DFT (PBEsol) gives GeSi7 [Amm2, orthorhombic] (at a pressure of 4.5 GPa) a theoretical direct band gap of 0.434 eV.

GW (G₀W₀@PBE) predicts that Ba2ZrTiO6 [Fm-3m] (-1.5% uniaxial strain along [111], other dimensions held) has a theoretical direct band gap of 3.717 eV.

DFT (PBEsol) gives a two-dimensional (2D) nanosheet of InBiSe3 (uniaxial ΔL/L0 = +1.2% along the in-plane direction orthogonal to a shortest lattice vector) a theoretical direct band gap of 0.683 eV.

PW91 gives 6H-ZnS [P63mc] (-4.5% uniaxial strain along [0001]) a theoretical direct band gap of 1.938 eV. Experimentally, unstrained ZnS (6H, P63mc) has a band gap of 3.84 eV.

HSE06@PBE gives monoclinic HfO2 (at a pressure of 9 GPa) a theoretical direct band gap of 6.417 eV. In experiments on HfO2 (monoclinic, P21/c) at ambient pressure, the smallest direct gap is 5.61 eV (powder, 300 K, diffuse reflectance).

r2SCANh gives TaScO4 [Cmc21, orthorhombic] a theoretical direct band gap of 4.769 eV.

hybrid DFT (HSE06) predicts that Al3GaN4 [P-43m, cubic] (at a pressure of 4 GPa) has a theoretical direct band gap of 4.667 eV. Experiment gives Al0.75Ga0.25N (alloy, wurtzite, P63mc) a band gap of 5.25 eV (film, 300 K, deep-UV photoluminescence).

DFT (PBEsol) gives MoW3O12 [P4, tetragonal] a theoretical direct band gap of 0.748 eV.

HSE06@PBE gives MoWSe2Te2 [P3m1, trigonal] (+1% equibiaxial strain in (0001)) a theoretical direct band gap of 1.608 eV.

DFT (PBEsol) gives NbTaNa2O6 [R3, rhombohedral] a theoretical direct band gap of 2.655 eV.

HSE06@PBE predicts that rutile SnO2 [P42/mnm] has a theoretical direct band gap of 2.335 eV. In the lab, it shows a band gap of 3.6 eV (tetragonal).

hybrid DFT (HSE06) predicts that alpha-BeCl2 (+2% equibiaxial strain in (100), other strain components zero) has a theoretical direct band gap of 8.126 eV.

LAK predicts that BiSb3S6 [R3m, rhombohedral] has a theoretical direct band gap of 0.697 eV.

PBE0@PBE predicts that Al2LuYO6 [I-42m, tetragonal] (at a pressure of 5 GPa) has a theoretical direct band gap of 6.382 eV.

DFT (r2SCAN) gives Lu2YN3 [Immm] a theoretical direct band gap of 0.920 eV.

hybrid DFT (HSE06) predicts that Ag2CO3 [C2/c, monoclinic] has a theoretical direct band gap of 3.103 eV.

HSE06@PBE gives a sheet of BiIn3Se3Te3 a theoretical direct band gap of 1.073 eV.

DFT (r2SCAN) gives Sr2SnZrO6 [P4/mmm] (at 12 GPa) a theoretical direct band gap of 5.327 eV.

DFT (PBEsol) gives LiCsS [P63/mmc, hexagonal] a theoretical direct band gap of 2.314 eV.

HSE06@PBE gives NaBiO2 [P4mm] (at 7.5 GPa) a theoretical direct band gap of 1.670 eV.

DFT-LDA gives AlInSc2N4 [C2/m, monoclinic] a theoretical direct band gap of 1.791 eV.

PBE0@PBE gives tetragonal γ-AlLiO2 a theoretical direct band gap of 7.205 eV.

GW (G₀W₀@PBE) gives AlBN2 [P-6m2] a theoretical direct band gap of 3.737 eV.

DFT-LDA gives Zr2SrBaO6 [Fm-3m, cubic] (-2.4% equibiaxial strain in (001), other strain components zero) a theoretical direct band gap of 3.267 eV.

B3PW91 predicts that zincblende CdTe has a theoretical direct band gap of 1.847 eV. Measurements on CdTe (F-43m) find a band gap of 1.44 eV (cubic, direct).

HSE06@PBE predicts that CO2 [P3221] (at 5 GPa) has a theoretical direct band gap of 8.904 eV.

DFT (r2SCAN) predicts that CuBiSeO [P4/nmm, tetragonal] has a theoretical direct band gap of 0.780 eV.

hybrid DFT (HSE06) predicts that In3P2As [I-4m2, tetragonal] (-1.6% equibiaxial strain in (100)) has a theoretical direct band gap of 1.084 eV.

DFT (PBE) gives MgCdTe2 [P3m1, trigonal] a theoretical direct band gap of 1.243 eV.

DFT-LDA gives SrNaP [P-62m, hexagonal] (+0.5% equibiaxial strain in (0001)) a theoretical direct band gap of 1.015 eV.

GW (G₀W₀@PBE) predicts that wurtzite GaN [P63mc] (-1% uniaxial strain along [1-100]) has a theoretical direct band gap of 2.533 eV. When unstrained GaN (P63mc) is measured, the band gap is 3.4 eV (bulk).

HSE06@PBE gives AlGa3N4 [Pm, monoclinic] (+1% equibiaxial strain in (001)) a theoretical direct band gap of 3.566 eV. When AlGa3N4 (alloy, P63mc) is measured, the band gap is 3.95 eV (film, 106 nm, 300 K, spectroscopic ellipsometry).